Calculated properties

[DFT-r2SCAN] ordered InP0.5Sb0.5 [P-4m2]: a-axis length = 5.477 Å, c lattice constant = 3.243 Å, mass per unit volume = 6.527 g/cc, avg. NN distance rNN = 2.825 Å, smallest first-neighbour distance of indium = 2.769 Å, maximum distance from In to its first-shell neighbors = 3.411 Å
[DFT-HSE06] Te [P3121]: a-axis length = 4.652 Å, c lattice constant = 5.802 Å, mass per unit volume = 5.844 g/cc, avg. NN distance rNN = 2.795 Å, smallest first-neighbour distance of tellurium = 2.795 Å, maximum distance from Te to its first-shell neighbors = 2.795 Å; vs measured: a = 4.46, c = 5.95 Å (trigonal), density 6.25 g/cm³ (hexagonal-rhombohedral)
[DFT-r2SCAN] ordered AgCuAl0.5In0.5GaSe2Te2 [C2], +1% biaxial strain in the (100) plane: a-axis length = 8.493 Å, unit-cell edge length b = 11.95 Å, c lattice constant = 8.555 Å, mass per unit volume = 5.548 g/cc, avg. NN distance rNN = 2.528 Å, smallest first-neighbour distance of silver = 2.644 Å
[DFT-r2SCAN] BaAg2IrF8 [P2/m]: a-axis length = 4.410 Å, unit-cell edge length b = 7.690 Å, c lattice constant = 5.487 Å, mass per unit volume = 6.278 g/cc, avg. NN distance rNN = 2.156 Å, cell angle beta (conventional cell) = 97.69 degrees
[DFT-HSE06] ordered CuIn0.5Ga0.5S2 [I-42m], at 6 GPa: a-axis length = 5.328 Å, c lattice constant = 10.60 Å, mass per unit volume = 4.855 g/cc, avg. NN distance rNN = 2.280 Å, smallest first-neighbour distance of copper = 2.266 Å, maximum distance from Cu to its first-shell neighbors = 2.266 Å
[DFT-PBEsol] K2PtC6N6 [P-31m]: a-axis length = 7.381 Å, c lattice constant = 6.742 Å, mass per unit volume = 2.242 g/cc, avg. NN distance rNN = 1.446 Å; vs measured: a = 7.393, c = 6.661 Å (296 K, diffraction)
[DFT-r2SCAN] BaRhO6I [P312] (remark: doubtful: two programs disagree under PBEsol): a-axis length = 5.234 Å, avg. NN distance rNN = 2.007 Å
[DFT-r2SCAN] Cs2SrSnGeSe4 [Cm]: a-axis length = 18.11 Å, unit-cell edge length b = 4.188 Å, c lattice constant = 9.110 Å, mass per unit volume = 4.656 g/cc, avg. NN distance rNN = 2.878 Å, cell angle beta (conventional cell) = 117.3 degrees
[HSE06+D3] CO2 [P42/mnm], at 4 GPa: a-axis length = 3.975 Å, c lattice constant = 4.488 Å, mass per unit volume = 2.062 g/cc, avg. NN distance rNN = 1.160 Å, smallest first-neighbour distance of carbon = 1.160 Å, maximum distance from C to its first-shell neighbors = 1.160 Å; vs measured: CO2 (solid, Pa-3) at ambient pressure: density 1.56 g/cm³ (solid)
[DFT-r2SCAN] PtTl2F6 [P-3m1], -1.5% uniaxial strain along [1-100]: a-axis length = 5.899 Å, c lattice constant = 4.761 Å, mass per unit volume = 8.222 g/cc, avg. NN distance rNN = 2.162 Å, smallest first-neighbour distance of thallium = 2.869 Å, maximum distance from Tl to its first-shell neighbors = 3.045 Å
[r2SCAN+rVV10] GeBi2Te4 [R-3m]: a-axis length = 4.340 Å, c lattice constant = 41.94 Å, mass per unit volume = 7.289 g/cc, avg. NN distance rNN = 3.030 Å; vs measured: a = 4.318, c = 41.259 Å (trigonal, XRD), density 7.54 g/cm³ (hexagonal, experimental density)
[DFT-r2SCAN] Rh5Ge [C2/m], +3% biaxial strain in the (001) plane: a-axis length = 4.807 Å, unit-cell edge length b = 8.365 Å, c lattice constant = 4.564 Å, mass per unit volume = 11.33 g/cc, avg. NN distance rNN = 2.664 Å, smallest first-neighbour distance of germanium = 2.653 Å
[DFT-PBEsol] NpGa3 [P4/mmm], +0.75% uniaxial strain along [110] (remark: not the ground state): a-axis length = 4.195 Å, c lattice constant = 4.206 Å, mass per unit volume = 10.01 g/cc, avg. NN distance rNN = 2.954 Å, smallest first-neighbour distance of neptunium = 2.954 Å, maximum distance from Np to its first-shell neighbors = 2.979 Å
[DFT-r2SCAN] BaMgAg2Al [I-4m2], -0.5% uniaxial strain along [110]: a-axis length = 4.522 Å, c lattice constant = 12.21 Å, mass per unit volume = 5.379 g/cc, avg. NN distance rNN = 2.897 Å, smallest first-neighbour distance of silver = 2.741 Å, maximum distance from Ag to its first-shell neighbors = 3.005 Å
[DFT-HSE06] La4SnPbO10 [P2/m], +3% uniaxial strain along [010]: a-axis length = 6.527 Å, unit-cell edge length b = 3.518 Å, c lattice constant = 9.683 Å, mass per unit volume = 7.780 g/cc, avg. NN distance rNN = 2.244 Å, smallest first-neighbour distance of tin = 2.038 Å
[rVV10] C50H56F4N4S2 [P-1]: a-axis length = 6.978 Å, unit-cell edge length b = 7.892 Å, c lattice constant = 20.28 Å, mass per unit volume = 1.346 g/cc, avg. NN distance rNN = 1.165 Å; vs measured: a = 7.096, b = 8.053, c = 21.148 Å (on the paper's own axes)
[DFT-PBEsol] BaAg2HfTeS2Se [P1]: a-axis length = 6.476 Å, unit-cell edge length b = 6.514 Å, c lattice constant = 6.543 Å, mass per unit volume = 6.244 g/cc, avg. NN distance rNN = 2.589 Å
[DFT-r2SCAN] TaMoCN [P3m1], -1% biaxial strain in the (0001) plane: a-axis length = 2.906 Å, c lattice constant = 23.10 Å, mass per unit volume = 11.91 g/cc, avg. NN distance rNN = 2.190 Å, smallest first-neighbour distance of nitrogen = 2.162 Å, maximum distance from N to its first-shell neighbors = 2.249 Å
[DFT-r2SCAN] Nb8Pd [Fmmm]: a-axis length = 4.631 Å, unit-cell edge length b = 9.913 Å, c lattice constant = 13.82 Å, mass per unit volume = 8.899 g/cc, avg. NN distance rNN = 2.814 Å
[DFT-r2SCAN] ordered Cd0.5Zn0.5S0.5Se0.5 [P2/m]: a-axis length = 6.622 Å, unit-cell edge length b = 3.820 Å, c lattice constant = 6.625 Å, mass per unit volume = 6.072 g/cc, avg. NN distance rNN = 2.681 Å, cell angle beta (conventional cell) = 109.5 degrees
[DFT-r2SCAN] BaCuZnAl [R3m]: a-axis length = 4.349 Å, c lattice constant = 17.59 Å, mass per unit volume = 5.070 g/cc, avg. NN distance rNN = 2.713 Å
[DFT-r2SCAN] NiCuAl4 [P3m1]: a-axis length = 2.775 Å, c lattice constant = 12.41 Å, mass per unit volume = 4.619 g/cc, avg. NN distance rNN = 2.549 Å, smallest first-neighbour distance of nickel = 2.452 Å, maximum distance from Ni to its first-shell neighbors = 2.775 Å
[HSE06+D3] AsSe2 [C2]: a-axis length = 15.21 Å, unit-cell edge length b = 4.245 Å, c lattice constant = 12.21 Å, mass per unit volume = 4.667 g/cc, avg. NN distance rNN = 2.366 Å, cell angle beta (conventional cell) = 122.8 degrees
[DFT-r2SCAN] NiIn2SnO6 [R3]: a-axis length = 5.374 Å, c lattice constant = 14.22 Å, mass per unit volume = 7.045 g/cc, avg. NN distance rNN = 2.065 Å
[DFT-r2SCAN] cubic perovskite SrNbO3, at 15 GPa: a-axis length = 3.947 Å, mass per unit volume = 6.170 g/cc, avg. NN distance rNN = 2.137 Å, smallest first-neighbour distance of oxygen = 1.974 Å, maximum distance from O to its first-shell neighbors = 1.974 Å, relative volume change = -6.606 %; vs measured: SrNbO3 (cubic perovskite, Pm-3m) at ambient pressure: a = 4.02 Å
[DFT-r2SCAN] Sn3Si3C4Ge2 [Pmm2]: a-axis length = 3.190 Å, unit-cell edge length b = 3.272 Å, c lattice constant = 18.84 Å, mass per unit volume = 5.350 g/cc, avg. NN distance rNN = 2.146 Å
[DFT-r2SCAN] SrCa7Ni4 [P1]: a-axis length = 7.255 Å, unit-cell edge length b = 7.257 Å, c lattice constant = 7.817 Å, mass per unit volume = 2.790 g/cc, avg. NN distance rNN = 2.719 Å, smallest first-neighbour distance of nickel = 2.317 Å
[DFT-PBEsol] Mn2B3 [Cmcm], spins ferromagnetic: a-axis length = 2.898 Å, unit-cell edge length b = 17.78 Å, c lattice constant = 2.945 Å, mass per unit volume = 6.229 g/cc, avg. NN distance rNN = 1.896 Å
[DFT-r2SCAN] Ni2AgCu5 [C2/m]: a-axis length = 16.79 Å, unit-cell edge length b = 2.582 Å, c lattice constant = 4.415 Å, mass per unit volume = 9.449 g/cc, avg. NN distance rNN = 2.496 Å, cell angle beta (conventional cell) = 94.26 degrees
[DFT-r2SCAN] Hf4N3 [R-3m], -1.5% biaxial strain in the (0001) plane: a-axis length = 3.155 Å, c lattice constant = 31.30 Å, mass per unit volume = 13.95 g/cc, avg. NN distance rNN = 2.232 Å, smallest first-neighbour distance of nitrogen = 2.209 Å, maximum distance from N to its first-shell neighbors = 2.268 Å; vs measured: unstrained Hf4N3 (rhombohedral, R-3m): a = 3.214, c = 31.16 Å
[DFT-r2SCAN] PtB [I4/mmm]: a-axis length = 3.819 Å, c lattice constant = 7.518 Å, mass per unit volume = 12.47 g/cc, avg. NN distance rNN = 1.937 Å, smallest first-neighbour distance of boron = 1.707 Å, maximum distance from B to its first-shell neighbors = 1.707 Å; vs measured: PtB (hexagonal, P63/mmc): density 17.25 g/cm³ (theoretical density)
[r2SCAN+D3(BJ)] Mo2ReSSe5 [Cm], at 4 GPa: a-axis length = 5.581 Å, unit-cell edge length b = 9.675 Å, c lattice constant = 6.444 Å, mass per unit volume = 8.016 g/cc, avg. NN distance rNN = 2.446 Å, smallest first-neighbour distance of selenium = 2.498 Å